Computed values

| crystal | space group | case | theory | remark | result | measured |
|---|---|---|---|---|---|---|
| CsY₂CAs | P4mm | - | HSE06@PBE | - | calculated smallest direct gap 1.361 eV | - |
| NbMoN2 | P63/mmc | on the lattice of WMoN2 | PBE | - | mean distance to the nearest neighbour 2.162 Å; mean distance from the Nb site to its 6 nearest neighbours 2.241 Å | - |
| Fe₃Si | Fm3̄m | - | PBE | - | density of states within about 0.2 eV of the Fermi level 0.756 states/eV per atom; mean Fermi velocity 2.565 10⁵ m/s; spin polarisation near the Fermi level -8.56 %; largest spin moment on one atom 2.525 μB | ordered moment 2.15 μB (Cu2MnAl type, for Fe, Fe II site) |
| ErCrTaO₆ | C2 | - | PBE+U | - | lattice constant a 10.97 Å; lattice constant b 8.931 Å; lattice constant c 5.129 Å; β of the conventional cell 117.6 ° | - |
| NbReS₂Se₂ | R3m | - | optB88-vdW | - | calculated band gap 0.00 eV | - |
| NiCuAl₂ | P4/mmm | -2% (001) biaxial strain | PBE | - | lattice constant a 2.869 Å; lattice constant c 6.083 Å; density 5.843 g/cm³; mean distance to the nearest neighbour 2.514 Å; shortest distance from Ni to its first shell of neighbours 2.492 Å; longest distance from Ni to its first shell of neighbours 2.492 Å | - |
| ZrWTe₄ | P2/m | - | rev-vdW-DF2 | - | density of states within about 0.2 eV of the Fermi level 0.662 states/eV per atom | - |
| YLaSiGeO7 | P1 | +3.6% biaxial strain in the (010) plane | HSE06 | - | calculated smallest direct gap 6.015 eV | - |
| FeCoPtNi | Pmmm | +1.5% (001) biaxial strain | PBE | - | net moment 1.45 μB/atom | unstrained FeCoPtNi (alloy, Fm-3m): saturation moment per atom 1.452 μB (50 K, isothermal magnetization) |
| NaBaZrBiO₆ | I4̄m2 | - | PBE | - | volume 14.9 Å³/atom | - |
| GeSiO₄ | F4̄3m | - | PBEsol | doubtful: it includes the strain energy of another functional's geometry | energy of formation -2.10 eV/atom | - |
| InGaO3 | P63/mmc | - | r²SCAN | - | elastic constant C33 297.4 GPa; elastic constant C44 101.7 GPa; Poisson's ratio (Hill average) 0.316; longitudinal speed of sound in a polycrystal 6.778 km/s; transverse speed of sound in a polycrystal 3.516 km/s; elastic Debye temperature 519.0 K | - |
| B2 CoAl | Pm3̄m | - | PBEsol | - | bulk modulus 194 GPa | bulk modulus 162 GPa |
| Cu₈ZnCdO₁₀ | R3̄m | - | WC | - | density of states within about 0.4 eV of the Fermi level 0.700 states/eV per atom | - |
| Zr2CS MAX phase | P63/mmc | - | LDA | - | calculated band gap 0.00 eV | band gap 0 eV (211 MAX phase, hexagonal, metallic, no gap) |
| YScInN₃ | P3m1 | -1% uniaxial deformation along [0001] | PBEsol | - | lattice constant a 3.329 Å; lattice constant c 7.870 Å; density 6.390 g/cm³; mean distance to the nearest neighbour 2.303 Å; shortest distance from Sc to its first shell of neighbours 2.249 Å; longest distance from Sc to its first shell of neighbours 2.314 Å | - |
| hexagonal FeTe | P6₃/mmc | - | PET-OMat-S (machine-learned potential) | - | volume 19.1 Å³/atom | volume 17.67 Å³/atom (diffraction) |
| Pb₄MoWCr₂O₁₂ | I4/mmm | - | HSEsol | not the ground state; doubtful | largest spin moment on one atom 2.746 μB | - |
| WC-type VN | P-6m2 | - | LAK | - | volume 8.8 Å³/atom | VN (Fm-3m): volume 8.77 Å³/atom (diffraction) |
| Sr2ZrTiO6 | I4/m | -3% biaxial strain in the (110) plane | PBEsol | - | energy relative to the unstrained cell 30.22 meV/atom; mean in-plane stress, positive in tension -13.01 GPa | - |
| AgCuAl₂S₄ | I4̄ | in the unit cell of AgCuGa₂S₄ | HSE03 | - | calculated smallest direct gap 2.602 eV | - |
| MgZnO2 | P3m1 | -2% biaxial strain in the (0001) plane | WC | - | calculated band gap 1.71 eV | Mg0.5Zn0.5O (alloy): band gap 4.5 eV (film, metastable solid solution) |
| 3C-SiC | - | +2.25% (110) biaxial strain | PBE | - | energy relative to the unstrained cell 17.11 meV/atom; mean in-plane stress, positive in tension 11.37 GPa | - |
| TiNiSi₄ | P4/mmm | - | r²SCAN | doubtful: it includes the strain energy of another functional's geometry | energy of formation -0.36 eV/atom | - |
| Fe₃Pd₅ | Pmm2 | - | PW91 | - | net moment 1.31 μB/atom | - |
| HfZr₃S₈ | P4̄m2 | at a pressure of 1.5 GPa | PBEsol | - | lattice constant a 4.341 Å; lattice constant c 12.52 Å; density 4.987 g/cm³; mean distance to the nearest neighbour 2.526 Å; shortest distance from Hf to its first shell of neighbours 2.521 Å; longest distance from Hf to its first shell of neighbours 2.521 Å | - |
| VTiCN | R3m | -1.2% uniaxial deformation along [0001] | PBEsol | - | density of states within about 0.2 eV of the Fermi level 0.417 states/eV per atom; mean Fermi velocity 4.405 10⁵ m/s; energy relative to the unstrained cell 1.967 meV/atom; uniaxial stress, positive in tension -5.808 GPa | - |
| Hf₂Zr₃S₁₀ | I4/mmm | - | PBE | doubtful: it includes the strain energy of another functional's geometry | energy of formation -1.27 eV/atom | - |
| GaB₅As₆ | Pmm2 | - | GFN1-xTB (tight binding) | - | volume 14.6 Å³/atom | - |
| rocksalt KCl | Fm3̄m | - | r2SCAN+D4 | - | mean electronic relative permittivity 2.260; long-wavelength refractive index (mean over directions) 1.503; birefringence (extraordinary less ordinary index) 0.000 | electronic permittivity 2.19, refractive index 1.49 (at 1064 nm) |
| TiHf₂Si₆ | C222 | - | PBEsol | - | density of states within about 0.2 eV of the Fermi level 0.382 states/eV per atom | - |
| ZrNbTa₂Si₄ | Pmmm | - | LAK | - | calculated band gap 0.00 eV | - |